Calculated properties

Si in P21/m (at 8 GPa) was studied in PET-OMAD-S (machine-learned potential), where its V/N equals 18.9 Å^3/atom. As measured, Si (Fd-3m) at ambient pressure has a volume of 20.02 Å³/atom (diffraction).